DFT results

According to r2SCAN, monoclinic Nd14Ti15O39S12 (C2) has a static dielectric constant of 84.8.
At the r2SCAN level, HoVO4 (I41/a) shows a static dielectric constant of 15.4. When HoVO4 (I41/amd) is measured, the static permittivity is 13.3 (polycrystal, microwave dielectric measurement).
According to r2SCAN, YAgS2 (P21/c) has a static dielectric constant of 17.6.
At the HSE06 level, monoclinic PO2 (Cc) shows a static dielectric constant of 4.9.
At the r2SCAN+rVV10 level, orthorhombic LiSrSb (Pnma) shows a static dielectric constant of 16.2.
At the r2SCAN+rVV10 level, monoclinic Na2AlBS4 (C2) shows a static dielectric constant of 8.9.
At the r2SCAN+rVV10 level, Sr2(S2O7)(SO4) (P1) shows a static dielectric constant of 5.7.
At the r2SCAN+rVV10 level, monoclinic Hg2As3Cl (C2/c) shows a static dielectric constant of 20.4.
According to r2SCAN, RbCdScTe3 (Cmcm) has a static dielectric constant of 19.2.
At the r2SCAN level, rhombohedral LiTlMoO4 (R3) shows a static dielectric constant of 11.6.
At the r2SCAN+D4 level, β-zirconium nitride bromide shows a static dielectric constant of 11.4.
At the r2SCAN level, trigonal SrLa4Ti4O15 (P-3c1) shows a static dielectric constant of 74.0. As measured, it has a static permittivity of 43.7 (ceramic, microwave frequency).